Simulation summary

Fe2BP3O12 in P63/m by HSEsol → volume 11 Å³/atom; vs experiment: volume 11.52 Å³/atom (293 K, diffraction)
1T-ZrS2 by MS2 → formation energy -1.7 eV/atom; vs experiment: formation enthalpy -577.4 kJ/mol, or -1.995 eV/atom (hexagonal, 298 K)
KAg2PS4 in I-42m, on the r2SCAN structure by GLLB-SC → calculated band gap 2.2 eV; vs experiment: band gap 2.92 eV (powder, optical absorption edge)
LaB6 in Pm-3m by r2SCAN → cohesive energy 6.50 eV per atom; vs experiment: cohesive energy 6.249 eV per atom (atomisation enthalpy at 298 K, laser-induced fluorescence)
L12 PdAu3 in Pm-3m by r²SCAN+rVV10, corrected for spin-orbit coupling → formation energy -0.1 eV/atom; vs experiment: PdAu3 (alloy, Fm-3m): formation enthalpy -32 kJ/mol (298 K, direct reaction calorimetry)
CsCeCdSe3 in Cmcm by B3LYP → volume 37 Å³/atom; vs experiment: volume 32.91 Å³/atom (153 K, diffraction)
wolframite-type MnMoO4 in P2/c by revPBE → lattice constant a 4.802 Å, lattice constant b 5.886 Å, lattice constant c 4.992 Å, cell angle β 90.80 degrees
scheelite-type BaWO4 by optB88-vdW → formation energy -2.9 eV/atom; vs experiment: formation enthalpy -402 kcal/mol (298 K)